montroydite (HgO) (Pnma): theory against experiment

Cohesive energy: calculated: r2SCAN+rVV10 2.24 eV/atom; r2SCAN 2.05 eV/atom; AFQMC on cohesion (with the RPA's size correction) 2.07 eV/atom | measured: 400 kJ/mol, or 2.07 eV per atom (heats of formation); 401.32 kJ/mol, or 2.0797 eV per atom (298 K); 2.0619 eV per atom (rhombic, 0 K)
Band gap: calculated: GW (G0W0@r2SCAN) 2.67 eV; PBEsol 1.09 eV; HSE06+D3(BJ) 2.24 eV; optB88-vdW 1.07 eV; PBE 1.12 eV; PBE+D4 1.01 eV; rev-vdW-DF2 1.03 eV; HSE06 2.42 eV; LDA 1.06 eV; PBE0 2.83 eV; N12 1.13 eV; HSE06@PBE 2.17 eV; GW (G0W0@PBE) 2.09 eV; r2SCAN 1.62 eV | measured: 2.2 eV (at an unstated temperature); 2.19 eV (photoconductivity)
Density: calculated: rev-vdW-DF2 10.61 g/cm³; rVV10 10.54 g/cm³; r2SCANh 10.77 g/cm³; r2SCAN+rVV10 11.23 g/cm³; PBE+D3(BJ) 10.62 g/cm³; r2SCAN+D4 10.99 g/cm³; PBEsol 10.94 g/cm³; r2SCAN+D3(BJ) 11.08 g/cm³; HSE06+D3 10.44 g/cm³; r2SCAN+U 10.74 g/cm³; r2SCAN 10.74 g/cm³ | measured: 11.14 g/cm³ (298 K); 11.1 g/cm³ (montroydite, orthorhombic, 277 K); 11.23 g/cm³ (montroydite, specific gravity)
Static dielectric constant: calculated: PBEsol 10.7; PBE+D3(BJ) 11.73; r2SCANh 8.9; r2SCAN+D4 10; r2SCAN 9.9; r2SCAN and r2SCAN+rVV10 10.8; r2SCAN+rVV10 10.8 | measured: 12.6 (298 K, red form, at 100 kHz); 9.4 (yellow, 298 K, at 100 kHz)
Formation energy: calculated: PBE+D4 -0.327 eV/atom; MACE-MPA-0+D3(BJ) (machine-learned potential) -0.462 eV/atom; PBEsol -0.362 eV/atom; LDA -0.701 eV/atom; r2SCAN+U -0.477 eV/atom; RPA@r2SCAN -0.407 eV/atom; rVV10 -0.411 eV/atom; r2SCAN+rVV10 -0.448 eV/atom; r2SCAN+D4 -0.434 eV/atom; r2SCAN+D3(BJ) -0.407 eV/atom; rev-vdW-DF2 -0.387 eV/atom; revPBE+D3(BJ) -0.275 eV/atom; r2SCAN -0.403 eV/atom; r2SCANh -0.377 eV/atom | measured: -90.8 kJ/mol, or -0.471 eV/atom (formation enthalpy, 298 K); -90.21 kJ/mol, or -0.4675 eV/atom (formation enthalpy, yellow, 298 K); -90.83 kJ/mol, or -0.4707 eV/atom (formation enthalpy, yellow, orthorhombic, 298 K)
Volume: calculated: r2SCAN+U 16.74 Å³/atom; r2SCAN 16.74 Å³/atom; r2SCAN+D4 16.37 Å³/atom; optB88-vdW 16.91 Å³/atom; r2SCANh 16.69 Å³/atom; PBE+D3 17.6 Å³/atom; MACE-MPA-0+D3(BJ) (machine-learned potential) 16.93 Å³/atom; SevenNet-l3i5+D3(BJ) (machine-learned potential) 16.79 Å³/atom; LDA 14.29 Å³/atom; PBE+D3(BJ) 16.94 Å³/atom; r2SCAN+D3(BJ)+SOC 16.33 Å³/atom; PBEsol 16.44 Å³/atom; r2SCAN+D3(BJ) 16.22 Å³/atom; HSE06+D3 17.22 Å³/atom | measured: 16.07 Å³/atom (diffraction)
Bulk modulus: calculated: r2SCAN 41 GPa; rev-vdW-DF2 42 GPa; r2SCAN+rVV10 52 GPa; r2SCAN+D4 46 GPa | measured: 44 GPa (powder, high-pressure X-ray diffraction)